Simulation summary

delafossite cuprous chromite was studied in HSE06, where its calculated least direct gap equals 3.51 eV. When it is measured, the smallest direct gap is 3.24 eV (powder, 295 K, diffuse reflectance).
Within r²SCAN, Ba3Sc2O6 in I4/mmm, #139 is found to have a calculated least direct gap of 2.41 eV.
Within r2SCAN+D4, molybdenum ditelluride (MoTe2) in P-62c, #190 is found to have a calculated least direct gap of 1.16 eV. Experiment gives MoTe2 (P63/mmc) a smallest direct gap of 1.03 eV (room-temperature photoluminescence).
Within HSE06, Cs3PbLa4Ta5O21 in P1, #1 is found to have a calculated least direct gap of 4.33 eV.
Within HSE06, β-Sr2SiO4 in P21/c is found to have a calculated least direct gap of 6.37 eV.
Within HSE06, ZnAl2SiN4 in Pc, #7 is found to have a calculated least direct gap of 5.07 eV.
HgSc2HfS6 in C2/m, #12 was studied in HSE06, where its calculated least direct gap equals 2.35 eV and its calculated band gap with spin-orbit coupling equals 2.33 eV.
Within HSE06, Ba2MgZn3As4 in P4_2/mcm, #132 is found to have a calculated least direct gap of 0.57 eV and a calculated band gap with spin-orbit coupling of 0.52 eV.
Within r2SCAN+rVV10, Al2Ge5O13 in P-1 is found to have a calculated least direct gap of 3.31 eV.
SiC3 in I-42d was studied in HSE06, where its calculated least direct gap equals 2.34 eV.
Within HSE06, Sr2CaSbBO3 in P63/m is found to have a calculated least direct gap of 3.04 eV and a calculated band gap with spin-orbit coupling of 2.79 eV.
WZ indium phosphide was studied in HSE06, where its calculated least direct gap equals 1.48 eV. Experimentally, InP (P63mc) has a band gap of 1.42 eV (nanostructure, 300 K, photoluminescence).
Within HSE06, NaCl-type lanthanum phosphide is found to have a calculated least direct gap of 0.53 eV and a calculated band gap with spin-orbit coupling of 0.10 eV.
Al6ON5Cl in Cc, #9 was studied in HSE06, where its calculated least direct gap equals 3.88 eV.
Pb2ThO4 in I4/mmm was studied in HSE06, where its calculated least direct gap equals 3.04 eV.
Within HSE06, Li2V7Si4S16 in P1, #1 is found to have a calculated least direct gap of 2.68 eV.